DFT results

1. CaCd₂Sb₂ (No. 164): DFT (PBE) volume per atom 29.5 Å3/atom; vs experiment: volume 28.44 Å³/atom (diffraction)
2. Ni₂MnIn (No. 225), -2.4% biaxial strain in the (001) plane: DFT (PBEsol) net spin moment 1.07 μB/atom; vs experiment: unstrained Ni2MnIn (Fm-3m): saturation moment per atom 1.143 μB (low-temperature magnetization)
3. GeBi₂Te₄, 2D sheet, +1% biaxial strain in its plane: r2SCAN meta-GGA (remark: without LO-TO splitting) top zone-centre optical mode 150 cm-1
4. Al₃Ga₂P₄As (No. 160): DFT-LDA (remark: doubtful: it includes the strain energy of another functional's geometry) formation energy -0.49 eV per atom
5. CoCu (No. 187), -1.6% biaxial strain in the (11-20) plane: DFT-LDA DOS within ~0.2 eV of E_F 1.194 states/eV per atom, Fermi-surface average of v_F 2.763 10⁵ m/s, spin polarization ratio near the Fermi energy -65.57 %, largest local magnetic moment (spin contribution) 1.414 Bohr magnetons
6. BaVO₂S (No. 25), no spin: r²SCAN+rVV10 (remark: doubtful) DOS within ~0.4 eV of E_F 0.578 states/eV per atom
7. ordered Cs₀.₅Rb₀.₅Cl (No. 123), +1% biaxial strain in the (001) plane: DFT (PBE) (remark: doubtful) hole effective mass (harmonic mean over directions) 1.721 m_e
8. Cu₂AlGaO₄ (No. 164): r2SCAN meta-GGA m_e* 0.57 m_e
9. GaAlSe3 (R32): MACE-MPA-0+D3(BJ) (machine-learned potential) C44 19.59 GPa, Hill-averaged Poisson ratio 0.347, longitudinal wave speed c_L in a polycrystal 4.555 km s⁻¹, polycrystalline transverse sound velocity 2.204 km s⁻¹, Debye characteristic temperature from elastic data 268.4 K
10. PtNi₇Ge₇Si (No. 8), +0.8% biaxial strain in the (001) plane: SevenNet-0 (machine-learned potential) strain energy per atom 0.470 meV atom⁻¹, average of the two in-plane principal stresses (tension taken as positive) 0.696 GPa
11. molybdenum monoarsenide (No. 109): DFT (PBEsol) DOS within ~0.2 eV of E_F 0.707 states/eV per atom, Fermi-surface average of v_F 3.408 10⁵ m/s
12. β-gallium(II) selenide, +1.12% shear strain between [1-100] and [0001]: SCAN (remark: doubtful) m_e* 0.13 m_e; vs experiment: unstrained GaSe (hexagonal, P63/mmc): electron mass 1.6 m_e (along c)